Q: What does HSE06 give for boron-site fluorine (site 2 of 2) in ThCr2B6 [Immm] (16.7% F substitution)?
A: The net spin magnetization integrated over the cell is 3.378 μB.

Q: What does RPBE give for Co2Pd [P-3m1]?
A: The mean density of states in a window of roughly ±0.2 eV centred on E_F is 0.877 states/eV per atom, the avg. Fermi velocity v_F is 3.651 10⁵ m/s, the near-E_F spin polarization is -63.71 % and the maximum spin magnetic moment on a single atom is 1.806 μB.

Task: estimate the HSE06@PBE result for the (010) surface of M'-YTaO4 [P2/c] (10.8 Å thick layer).
Answer: calculated lowest direct bandgap 6.176 eV
Measurements on bulk YTaO4 (C2/c) find an optical gap of 5.0 eV (single crystal, absorption edge from Tauc plots of polarized transmittance).

Q: What does rev-vdW-DF2 give for a neutral Te vacancy (site 3 of 4) in Al2Te3 [R3] (30-atom cell, Al-rich)?
A: The ΔE_f is 2.35 eV.

Q: What does LDA give for NaFeO2 [R-3m]?
A: The net spin moment is 0.25 μB per atom.

Q: What does TPSS give for CaAsP2 [C2/m] (remark: doubtful: it includes the strain energy of another functional's geometry)?
A: The CaAs3–CaP3 mixing energy (C2/m endmembers as reference) is 35.48 meV per atom.

Q: What does PBE+D3 give for aluminum-site magnesium (site 5 of 5) in InAl5N6 [Cm] (1 in every 15 substituted) (remark: doubtful: it includes the strain energy of another functional's geometry)?
A: The ΔE_sub is 2.90 eV.

Q: What does r2SCAN give for the (100) surface of RuRh [C2] (9.1 Å thick layer)?
A: The workfunction is 4.73 eV.

Task: estimate the PBEsol+D3 result for an isolated sheet of Sb2Te3 [R-3m] (3L).
Answer: calculated lowest direct bandgap 0.275 eV

Task: estimate the PBEsol result for the (010) surface of Au2O3 [Fdd2] (12.8 Å thick layer).
Answer: electron affinity χ 6.32 eV

Task: estimate the LDA result for CoZn4O5 [Immm] (remark: doubtful).
Answer: mean density of states in a window of roughly ±0.4 eV centred on E_F 0.344 states/eV per atom and near-E_F spin polarization -90.04 %

Task: estimate the r2SCAN result for chlorine-site oxygen in ZrPCl [P3m1] (+2.4% biaxial strain in the (0001) plane, 1/9 doping).
Answer: maximum spin magnetic moment on a single atom 0.103 μB

Q: What does PBE give for a neutral Hf vacancy in Hf4Co7Ge6 [Im-3m] (34-atom cell)?
A: The mean density of states in a window of roughly ±0.4 eV centred on E_F is 0.492 states/eV per atom.

Task: estimate the PBEsol+D3(BJ) result for the (010) surface of SnSi2CGe2 [Imm2] (5.8 Å thick layer) (remark: doubtful: it includes the strain energy of another functional's geometry).
Answer: surface energy γ 1.28 J/m^2

Q: What does PBE give for the (001) surface of Si (9.6-Å-thick slab passivated with hydrogen)?
A: The calculated bandgap is 1.32 eV.
As measured, bulk Si (diamond cubic, Fd-3m) has a band gap of 1.12 eV (300 K, absorptance spectroscopy with Tauc analysis).

Q: What does revPBE+D3(BJ) give for Li3AgF4 [Im-3m] (remark: doubtful)?
A: The hole effective mass m_h* harmonically averaged over directions is 1.228 mₑ.

Q: What does PBEsol give for a neutral sodium vacancy in O3-type NaCrS2 (calculated in a cell of 28 atoms)?
A: The net spin magnetization integrated over the cell is 20 μB and the maximum spin magnetic moment on a single atom is 2.628 μB.

Task: estimate the PBE result for a neutral Si vacancy (site 1 of 4) in SiGe [Pm] (32-atom cell).
Answer: average nearest-neighbor outward relaxation at the defect site -0.198 Å and maximum displacement of a host atom from its unrelaxed position 0.494 Å

Task: estimate the HSE03 result for the (100) surface of Zn5S2Se2Te [Imm2] (6.0 Å thick layer).
Answer: calculated bandgap 2.07 eV

Task: estimate the PBEsol result for gallium-site zinc in GaSb (1 in every 16 substituted).
Answer: calculated highest occupied to lowest unoccupied eigenvalue gap 0.000 eV

Q: What does LDA give for normal spinel MgGa2O4?
A: The volume per atom is 10.3 Å3/atom.

Q: What does LDA give for the (110) surface of GaAlAs2 [Pmn2_1] (7.2 Å thick layer)?
A: The electron affinity χ is 3.98 eV.

Task: estimate the HSE06 result for an isolated sheet of In2S3.
Answer: electron affinity χ 5.62 eV

Q: What does SevenNet-l3i5 (machine-learned potential) give for Fe2CoCu [Pmmm]?
A: The volume per atom is 11.9 Å3/atom.

Q: What does PBE0@PBE give for the (001) surface of pyrite-type CdSe2 [Pa-3] (13.5 Å thick layer)?
A: The calculated lowest direct bandgap is 2.322 eV.

Q: What does AM05 give for Bi4P4Te3S3 [P2/m]?
A: The volume per atom is 25.5 Å3/atom.

Q: What does r2SCAN give for CoPtNi [I4mm]?
A: The net spin moment is 0.99 μB per atom.

Q: What does PBEsol give for the (11-20) surface of ScZnInO4 [R3m] (8.6 Å thick layer) (remark: doubtful: it includes the strain energy of another functional's geometry)?
A: The surface energy γ is 1.11 J/m^2.

Task: estimate the PBEsol result for indium-site zinc in InGaO3 [R32] (1 in every 8 substituted).
Answer: net spin magnetization integrated over the cell 0.999 μB and maximum spin magnetic moment on a single atom 0.087 μB

Task: estimate the PBEsol result for the (100) surface of Au2SnTe3 [Imm2] (6.8 Å film).
Answer: workfunction 4.74 eV

Q: What does revPBE+D3(BJ) give for alpha-Mg3Bi2?
A: The E_form is -0.18 eV atom⁻¹.
Experiment gives Mg3Bi2 (P-3m1) a formation enthalpy of -150 kJ/mol (298 K, thermochemical tables).

Task: estimate the PBE result for Cu2MnSn [Ama2] (remark: not the ground state).
Answer: net spin moment 0.74 μB per atom
When Cu2MnSn (L21, Fm-3m) is measured, the saturation moment per atom is 1.03 μB (spontaneous magnetisation at 4.2 or 5 K).